Simulation summary

| Compound | Space group | System | Functional | Result | observed |
|---|---|---|---|---|---|
| AcInSb2 (actinium indium antimonide) | Cmcm | - | r2SCAN | ρ_calc 7.22 g/cm³; atomization energy per atom 3.57 eV per atom; Fermi-level density of states 0.237 per eV per atom | - |
| Ni3CdInS2 | R-3m | - | r2SCAN | r2SCAN electron-phonon resistivity at 300 K in the lowest-resistivity direction 11.66 μΩ-cm; resistivity anisotropy ρ_max/ρ_min (r2SCAN) 2.99; phonon contribution to the resistivity at 77 K (Ziman formula, r2SCAN meta-GGA) 2.31 μΩ-cm; phonon-limited temperature coefficient of resistivity α (r2SCAN, 300 K) 0.375 % per K; electron mean free time in the Drude model at 300 K 22.3 fs; plasma energy ħω_p (r2SCAN) 3.83 eV | - |
| Cs2SnICl3 | Aem2 | - | r2SCAN+rVV10 | ρ_calc 3.72 g/cm³; energy above the convex hull of competing phases 15 meV/atom; atomization energy per atom 3.22 eV per atom | - |
| monoclinic Rb2KLuF6 | - | - | HSE06 | calculated lowest direct bandgap 8.38 eV | - |
| LaB6 (lanthanum boride) | Pm-3m | - | r2SCAN | ρ_calc 4.73 g/cm³; energy above the convex hull of competing phases -183 meV/atom; atomization energy per atom 6.50 eV per atom; Fermi-level density of states 0.11 per eV per atom | density 4.7096 g/cm³ (CaB6 type, single crystal), cohesive energy 6.249 eV per atom (atomisation enthalpy at 298 K, laser-induced fluorescence) |
| LaCoH6 (lanthanum cobalt hydride) | R-3m | - | r2SCAN | ρ_calc 4.79 g/cm³; energy above the convex hull of competing phases 97 meV/atom; atomization energy per atom 3.21 eV per atom | - |
| ZnTe (zinc telluride) | - | (110) face | r2SCAN | ionisation energy 5.40 eV | ionisation energy 5.75 eV ((110) face) |
| BaZrTe3 | Pnma | - | r2SCAN | magnetization M 0.00 μ_B/atom | - |
| corundum (Al2O3) | - | - | r2SCAN | mean atomic volume 8.5 Å³/atom | volume 8.47 Å³/atom (diffraction) |
| VO2F | C2/m | - | r2SCAN | ρ_calc 3.24 g/cm³; energy above the convex hull of competing phases 8 meV/atom; atomization energy per atom 5.44 eV per atom | - |
| Ra2IF3 | P-3m1 | - | HSE06 | calculated band gap 5.55 eV | - |
| K2SnGeH6 | Pm | gap: G0W0, wavelength: 1550, thickness: 500 | r2SCAN+rVV10 | calculated Kane parameter E_p for the transition across the lowest direct bandgap 1.63 eV | - |
| beta-SnSe | Cmcm | - | r2SCAN+rVV10 | ρ_calc 6.21 g/cm³; energy above the convex hull of competing phases 20 meV/atom; atomization energy per atom 3.54 eV per atom | SnSe (Pnma): cohesive energy 619 kJ/mol (heats of formation); SnSe (orthorhombic, Pnma): density 6.18 g/cm³ |
| Mg2Ir3Ge (magnesium iridium germanide) | P63/mmc | - | isotropic Eliashberg theory in PBEsol | superconducting T_c within the isotropic approximation to Eliashberg theory 10.0 K | - |
| TiO(SeO4) | Pnma | - | r2SCAN | magnetization M 0.00 μ_B/atom | - |
| Sc2Ge2O7 | P41212 | - | r2SCAN | heat of formation -2.75 eV per atom | - |
| monoclinic ZnMoO4 | - | - | r2SCAN | high-frequency dielectric constant 5.46; lowest optical phonon frequency ω_opt(Γ) 91 1/cm; maximum zone-center phonon frequency with LO-TO splitting 899 1/cm | - |
| HgCdSbBr | Pmma | - | r2SCAN+D4 | minimum splitting between the top two valence bands near the VBM 0.15 eV; smallest principal effective mass of holes 0.16 m0; effective hole mass m_h* along the direction of largest mass 2.23 m0; energy separation to the next band at the valence band maximum 0.33 eV; average effective mass of the heavier carrier 0.42 m0 | - |
| double perovskite Cs2KScCl6 | - | - | r2SCAN+rVV10 | m_e* 3.44 m0 | - |
| ordered Ca2Mg0.5Hg2.5 | P4/mmm | - | r2SCAN | mean atomic volume 25.2 Å³/atom | - |
| CaLa3P2Se2 | R-3m | - | linear response in PBEsol | λ 0.13 | - |
| Zr2VO5(PO4) | C2/m | - | r2SCAN | mean atomic volume 14.0 Å³/atom | - |
| BiThTe (bismuth thorium telluride) | P4/nmm | - | anisotropic Eliashberg theory in PBEsol | superconducting transition temperature from anisotropic Eliashberg theory 0.0 K | - |
| Zn2In(BO3)Br2 | R3 | - | r2SCAN | heat of formation -1.62 eV per atom | - |